Computed values

1. In₂CrSe₂S₂ in #74, (110)-layered antiferromagnetic order: vdW-DF2 net magnetic moment 0.00 μB per atom
2. Al₃CoNi₂ in #65, lattice parameters set to Ru₂CoAl₃ values: BEEF-vdW net magnetic moment 0.12 μB per atom
3. CoMnGe in #189: DFT-LDA net magnetic moment 1.21 μB per atom [experiment: CoMnGe (orthorhombic TiNiSi-type, Pnma): saturation moment per atom 1.287 μB (literature measurement)]
4. Pd₄Co₃Fe₈Mn in #99: DFT (PBEsol) net magnetic moment 1.76 μB per atom
5. AuHgNi₁₀ in #12, +2.25% [010]/[100] shear strain: r2SCAN meta-GGA net magnetic moment 0.55 μB per atom
6. D019 Co₃Mo in #194, ε_biax = +0.5% in the (0001) plane: r2SCAN meta-GGA net magnetic moment 0.43 μB per atom
7. Sn₂Fe₅Si in #65: vdW-DF-cx (remark: not the ground state) net magnetic moment 0.20 μB per atom
8. RhKF₆ in #148: TM net magnetic moment 0.25 μB per atom
9. MnCo₄Fe in #191: r2SCAN meta-GGA net magnetic moment 2.27 μB per atom
10. potassium hexafluororuthenate(V) (KRuF₆) in #148: r2SCAN+SOC net magnetic moment 0.37 μB per atom
11. UPtSn in P-62m, +0.5% uniaxial strain along [1-100]: DFT (PBEsol) net magnetic moment 0.89 μB per atom
12. NdBr3 in Cmcm: rev-vdW-DF2 net magnetic moment 0.75 μB per atom